First-principles data

B$_{4}$N$_{3}$P (space group Amm2) by vdW-DF-cx (remark: doubtful: it includes the strain energy of another functional's geometry) → formation energy from the elements -0.7 eV per atom
CsLi$_{3}$S$_{2}$ (space group P-3m1), ε$_{biax}$ = -1% in the (0001) plane by r2SCAN (remark: doubtful) → lattice parameter c 6.417 Å
PbSi$_{2}$CGe$_{2}$ (space group Imm2) by TPSS → volume per atom 22 Å³/atom
Na$_{4}$PNF$_{2}$ (space group P3m1), at p = 6 GPa by PBE → relative change in volume ΔV/V$_{0}$ -14.91 %
Y$_{2}$ScGaN$_{4}$ (space group R-3m) by PBEsol → volume per atom 12 Å³/atom
Ga3PAs2 (space group Cm) by GLLB-SC → harmonic mean of the directional hole effective masses 0.155 m_e
KCo$_{2}$Ga$_{9}$ (space group P6/mmm) by LDA → volume per atom 17 Å³/atom
SnSiGe$_{2}$ (space group P3m1), ε$_{biax}$ = -1.6% in the (0001) plane by PET-OMat-S (machine-learned potential) → volume per atom 25 Å³/atom
Al2CTe (space group R3m), +1.5% shear strain between [1-100] and [0001] by HSE06 → calculated bandgap 0.4 eV
rhombohedral BiFeO$_{3}$ (space group R3c), uniaxially strained by +2% along [0001] by r2SCANh → calculated bandgap 3.0 eV
CdZnSSe (space group P3m1), keeping the HgZnSSe lattice by PBEsol → elastic modulus C$_{33}$ 107.1 GPa, elastic modulus C$_{44}$ 18.66 GPa, Poisson's ratio (Hill) 0.333, polycrystalline longitudinal sound velocity 4.201 km/s, speed of sound (shear waves, polycrystal) 2.101 km/s, Debye temperature Θ$_{D}$ from the average sound velocity 243.5 K
rutile GeO2 (space group P42/mnm), -1% biaxial strain in the (001) plane by PBEsol (remark: without LO-TO splitting) → highest Γ-point phonon frequency 836 1/cm [measured: unstrained GeO2 (rutile-type, P42/mnm): highest zone-centre phonon 873 cm⁻¹ (300 K, micro-Raman spectroscopy)]
Eu2NdMn6Si6 (space group I4/mmm) by PBE+U → volume per atom 17 Å³/atom
PbCdTe$_{2}$ (space group P3m1), at p = 0.5 GPa by HSE06 → calculated E$_{g}$ (direct) 1.905 eV
Cd2SSe (space group R3m), +0.5% biaxial strain in the (0001) plane by Stillinger-Weber (force field) → strain energy 0.508 meV per atom, mean in-plane normal stress in the tension-positive convention 0.617 GPa
Zn$_{2}$SSe (space group R3m) by PBE → lowest ω$_{opt}$(Γ) (< 0 if imaginary) 61.89 1/cm, average ε$_{∞}$ 6.609, long-wavelength refractive index n$_{∞}$ averaged over polarisation directions 2.571